Computed values

r2SCAN run on Fe2SiO5 in Cmc21 finished: net spin moment = 0.0 μ_B/atom
r2SCAN run on Fe4O3F5 in Cmcm, #63 finished: net spin moment = 0.1 μ_B/atom
PBE run on K2OsI5Br in I4mm, #107 finished: net spin moment = 0.2 μ_B/atom
PBEsol run on monoclinic NaNiO2, ε_biax = -3.6% in the (001) plane, all other strains zero finished: net spin moment = 0.2 μ_B/atom
LAK run on LiMg2Co3O8 in R3m, #160 finished: net spin moment = 0.7 μ_B/atom
PBE run on Mn2AsCl in P4mm, #99, ε_biax = +2.4% in the (001) plane, all other strains zero finished: net spin moment = 0.0 μ_B/atom
r2SCAN run on NiFe7N2 in P4/mmm, #123 finished: net spin moment = 2.0 μ_B/atom
LDA run on RuNbO4 in Cmmm, #65 finished: net spin moment = 0.1 μ_B/atom
LDA (VWN) run on ferrite (Fe) finished: net spin moment = 2.2 μ_B/atom; vs experiment: saturation moment per atom = 2.22 μB (magnetization)
PBEsol run on Ti6VSiC4 in P-6m2, #187, (10-10) in-plane biaxial strain of +3% finished: net spin moment = 0.1 μ_B/atom
PBE run on Ni15Al4Ge in P4/mmm finished: net spin moment = 0.2 μ_B/atom
PW91 run on NaFeAs in P4/nmm, #129, (001) in-plane biaxial strain of -3% finished: net spin moment = 0.0 μ_B/atom
AM05 run on ThCr2Si2-type BaCo2As2 in I4/mmm, #139 finished: net spin moment = 0.2 μ_B/atom
r2SCAN run on Na3Ag3CoO4 in P63mc finished: net spin moment = 0.0 μ_B/atom
PBEsol run on Nb2MnSi6 in C222, #21 finished: net spin moment = 0.1 μ_B/atom
r2SCAN run on Li3LuV4O12 in P1, #1 finished: net spin moment = 0.1 μ_B/atom
r2SCAN run on Mn3WP2As2 in Pm, +1.2% biaxial strain in the (001) plane finished: net spin moment = 0.9 μ_B/atom
PBEsol run on MnSiSb2 in P3m1, #156 finished: net spin moment = 0.8 μ_B/atom
LDA run on MoCo2 in Fd-3m, -0.75% uniaxial strain along [001] finished: net spin moment = 0.0 μ_B/atom
PBE run on Sr2ZrRuO6 in I4/m, #87, external pressure of 3 GPa finished: net spin moment = 0.2 μ_B/atom
PBEsol run on Co3Al in P-3m1 (remark: not the ground state) finished: net spin moment = 1.0 μ_B/atom
LDA run on Ca3MnReSe7 in I4mm finished: net spin moment = 0.3 μ_B/atom
r2SCAN run on austenitic Ni2MnGa finished: net spin moment = 1.2 μ_B/atom; vs experiment: saturation moment per atom = 1.04 μB (L21, spontaneous magnetisation at 4.2 or 5 K)
HSEsol run on LiNiP2O7 in C2, #5, ε_biax = +1.6% in the (100) plane, all other strains zero finished: net spin moment = 0.1 μ_B/atom
PBEsol run on Re2O4Cl5 in P1, #1, ε_biax = +1.5% in the (001) plane, all other strains zero finished: net spin moment = 0.1 μ_B/atom
PBEsol run on Ba2FeWO6 in Fm-3m, #225, (001) in-plane biaxial strain of +1% finished: net spin moment = 0.4 μ_B/atom
vdW-DF2 run on Fe2Ni3Zn in P4/mmm, #123 finished: net spin moment = 1.1 μ_B/atom
r2SCAN run on BaNbMn4O8 in P4/m finished: net spin moment = 0.0 μ_B/atom
PBE+U run on AgMnP2O7 in P2_1, #4 finished: net spin moment = 0.4 μ_B/atom
r2SCAN run on Cr2SbTe2 in P6_3/mmc, #194 finished: net spin moment = 1.1 μ_B/atom
r2SCAN run on Ni2Te3O8 in C2/c finished: net spin moment = 0.0 μ_B/atom
r2SCAN run on Sr3Ni2O5F2 in I4/mmm, #139 finished: net spin moment = 0.2 μ_B/atom